Computed values

[DFT (r2SCAN)] BaAgBi in P63/mmc, at 1.5 GPa: volume per atom = 32.2 Å^3/atom; vs experiment: BaAgBi (P63/mmc) at ambient pressure: volume 32.17 Å³/atom (293 K, diffraction)
[DFT (PBEsol)] ordered Ge₀.₅Si₀.₅O₂ in Cmmm, ε = +3% along [100], all other strain components zero: electron effective mass m* = 0.31 m_0
[DFT (PBEsol)] GaAl3O6 in R-3: enthalpy of formation = -2.77 eV per atom
[PET-OMAD-S (machine-learned potential)] nickel disilicide (NiSi₂) in Fm3̄m, under uniaxial strain of -1% in the [001] direction: strain energy = 0.491 meV/atom, uniaxial tensile stress (negative in compression) = -1.228 GPa
[DFT (PBE)] La₄TiCAs₄ in P6̄m2, at 4 gigapascals (remark: doubtful): mean density of states in a window of roughly ±0.2 eV centred on E_F = 0.317 states/eV per atom
[revPBE] PbSrRu2O6 in Amm2: enthalpy of formation = -1.20 eV per atom
[DFT (PBEsol)] Sn₂GeSiN₄ in Cm: directionally averaged hole effective mass (harmonic mean) = 0.616 m_0
[DFT (PBE)] W₃MoS₇Te, nanosheet (remark: doubtful): directionally averaged hole effective mass (harmonic mean) = 0.496 m_0